{"formula": "SrAu2CuSn", "sg": "I-4m2", "xc": "PET-MAD-S 1.6 (machine-learned potential)", "lowest optical phonon frequency at Γ (imaginary shown as negative) [cm⁻¹]": 54.31}
{"formula": "Rb2AuCuSe2", "sg": "C2/m", "case": "+2% uniaxial strain along [100], other dimensions held", "xc": "PET-MAD-S 1.6 (machine-learned potential)", "energy relative to the unstrained structure [meV/atom]": 1.402, "stress along the uniaxial loading direction (positive for tension) [GPa]": 0.633}
{"formula": "InGa3P3As", "sg": "R3m", "case": "under biaxial strain of -1% in the (0001) plane", "xc": "PBEsol", "remark": "without LO-TO splitting", "highest Γ-point phonon frequency [cm⁻¹]": 365}
{"formula": "KMg2BO3Cl2", "sg": "R32", "xc": "DD-RSH-CAM", "calculated E_g [eV]": 9.3}
{"formula": "Ti2Sn3S7Se3", "sg": "P3m1", "xc": "rVV10", "remark": "without LO-TO splitting", "highest Γ-point phonon frequency [cm⁻¹]": 342}
{"formula": "Na2TaNbO6", "sg": "Imm2", "xc": "AM05", "electron effective mass m* [mₑ]": 0.46}
{"formula": "BeZn5Te6", "sg": "P3m1", "xc": "PBEsol", "volume [A^3/atom]": 27}
{"formula": "NbRuBi", "sg": "F-43m", "xc": "HSE06", "volume [A^3/atom]": 20}
{"formula": "NiAl3", "sg": "C2/m", "case": "+1% uniaxial strain along [100]", "xc": "MEAM (force field)", "lowest optical phonon frequency at Γ (imaginary shown as negative) [cm⁻¹]": 158.3}
{"formula": "Sn5SiP6", "sg": "Cm", "xc": "rVV10", "remark": "doubtful: it relaxed to a cell whose proportions differ from the given one's by over 8%", "volume [A^3/atom]": 26}
{"formula": "Zr3TiN2", "sg": "Amm2", "xc": "HSE06", "calculated E_g [eV]": 0.0}
{"formula": "MgZn3Te4", "sg": "P-43m", "case": "under biaxial strain of +3% in the (110) plane", "xc": "PBEsol", "volume [A^3/atom]": 30}
{"formula": "BiInSe3", "sg": "P21/m", "xc": "PBEsol", "remark": "doubtful", "mean electronic dielectric constant ε_∞": 13.82, "n_avg (long-wavelength limit, mean over directions)": 3.718}
{"formula": "Cs3KRb2Au3F3", "sg": "Cm", "xc": "PBEsol", "bulk modulus B_0 [GPa]": 15}
{"formula": "CaHfTiPt2", "sg": "I-4m2", "xc": "HSE06", "calculated E_g [eV]": 0.0}
{"formula": "Cd3IrAu2", "sg": "P4/mmm", "xc": "PBEsol", "remark": "doubtful: it relaxed to a cell whose proportions differ from the given one's by over 8%", "lowest optical phonon frequency at Γ (imaginary shown as negative) [cm⁻¹]": 47.56}
{"formula": "Sc2GeSe", "sg": "R-3m", "xc": "HISS", "volume [A^3/atom]": 21}
{"formula": "Ga6P2As3Sb", "sg": "P-4m2", "case": "cell parameters taken from In6P2As3Sb", "xc": "PET-OMAD-S+D3(BJ) (machine-learned potential)", "remark": "without LO-TO splitting", "highest Γ-point phonon frequency [cm⁻¹]": 289}
{"formula": "WRh2Al3", "sg": "P4/mmm", "xc": "LDA", "remark": "doubtful: it includes the strain energy of another functional's geometry", "E_form [eV atom⁻¹]": -0.6}
{"formula": "Li2InGaS4", "sg": "I-4", "xc": "HSE06", "calculated E_g [eV]": 3.7}
{"formula": "ZrPtCoZn", "sg": "I-4m2", "xc": "PBEsol", "Θ_D (elastic) [K]": 268.8}
{"formula": "LiTaRuGe", "sg": "F-43m", "case": "on the lattice of LiTaRuSn", "xc": "r2SCAN", "calculated E_g [eV]": 1.0}
{"formula": "PdNi2Zn", "sg": "P4/mmm", "xc": "r2SCAN", "calculated E_g [eV]": 0.0}
{"formula": "BeHg3TeS3", "sg": "R3m", "xc": "HSE06", "volume [A^3/atom]": 25}
{"formula": "B4As3P", "sg": "P-43m", "xc": "PBEsol", "E_form [eV atom⁻¹]": -0.1}
{"formula": "TiWSi", "sg": "I4mm", "xc": "PBEsol", "bulk resistivity at room temperature [μΩ-cm]": 31}
{"formula": "TiMo2S4Se2", "sg": "P-3m1", "xc": "r2SCAN+rVV10", "remark": "without LO-TO splitting", "highest Γ-point phonon frequency [cm⁻¹]": 424}
{"formula": "BaCaSe2", "sg": "R-3m", "xc": "PET-OMAD-S (machine-learned potential)", "bulk modulus B_0 [GPa]": 43}
{"formula": "Ba2TiPdO6", "sg": "Fm-3m", "xc": "r2SCAN", "volume [A^3/atom]": 13}
{"formula": "PTeSe", "sg": "C2/m", "xc": "rSCAN", "remark": "doubtful: it includes the strain energy of another functional's geometry", "E_form [eV atom⁻¹]": 0.1}
{"formula": "PbSeS", "sg": "Ima2", "xc": "PET-MAD-S 1.6 (machine-learned potential)", "remark": "doubtful: the cell and its end members may not have kept one structure", "mixing enthalpy with respect to I4/mcm PbSe2 and I4/mcm PbS2 [meV/atom]": 18.87}
{"formula": "BaAuSb", "sg": "I41md", "xc": "PET-MAD-S 1.6 (machine-learned potential)", "volume [A^3/atom]": 31, "expt.": "BaAuSb (P63/mmc): volume = 30.23 Å³/atom (diffraction)"}